DFT results

We ran r2SCAN+rVV10 on Al6Cd2Te11 (C2, monoclinic) and found that its formation enthalpy is -0.54 eV/atom.
We ran r2SCAN+U on Bi3LuO6 (P1, triclinic) and found that its formation enthalpy is -1.97 eV/atom.
When HoNi4Zn (F-43m, cubic) is calculated with r²SCAN, the K_0 is 156 GPa.
When CsLaIr4Ge4 (P4/nmm) is calculated with PBEsol, the crystal density is 10.39 g/cm^3, the formation energy with respect to competing phases is 28 meV/atom and the total density of states (TDOS) at E_F is 0.45 per eV per atom.
When the (310) surface of KLi2VTe4 (I-42m) is calculated with r2SCAN+rVV10 (remark: perhaps lowered by a distortion), the γ_surf is 0.29 J m⁻².
When CLi25N23Zr12 (Cm, monoclinic) is calculated with r²SCAN, the magnetic moment is 0.00 μ_B/atom.
When N2PtTh2 (P-3m1, trigonal) is calculated with r2SCAN+rVV10, the formation enthalpy is -1.66 eV/atom.
We ran r²SCAN on B2CV2 (01-15) (R-3m, rhombohedral) and found that its γ_surf is 1.60 J m⁻².
We ran r2SCAN+U+rVV10 on alpha-vanadium oxysulfate and found that its K_0 is 69 GPa.
We ran r²SCAN on Co4Hf3Sb3 (P3m1, trigonal) and found that its modulus of rigidity is 82 GPa and its Young's modulus E is 209 GPa.
We ran r²SCAN on AlCa3S8ScSi (20-1) (P21/c, monoclinic) and found that its ionization potential is 6.05 eV.
When Ti3Pt (Pm-3n) is calculated with r²SCAN (remark: the magnetic order is undecided), the magnetic moment is 0.12 μ_B/atom.
When α-platinum(IV) oxide (P-3m1, trigonal) is calculated with HSE06, the theoretical band gap E_g is 2.92 eV. Experiment gives PtO2 (P-3m1) a band gap of 1.8 eV (nanostructure, quoted from Jin et al.).
When C8Ge5Zr12 (P-62m, hexagonal) is calculated with r²SCAN, the crystal density is 6.56 g/cm^3, the formation energy with respect to competing phases is 26 meV/atom, the cohesive energy of the solid is 6.85 eV/atom and the total density of states (TDOS) at E_F is 0.25 per eV per atom.
When AsHfMn (Pnma, orthorhombic) is calculated with r²SCAN, the modulus of rigidity is 76 GPa and the Young's modulus E is 192 GPa.
When AgI3Li2 (Cmc21, orthorhombic) is calculated with r2SCAN+rVV10, the theoretical smallest direct gap is 3.58 eV.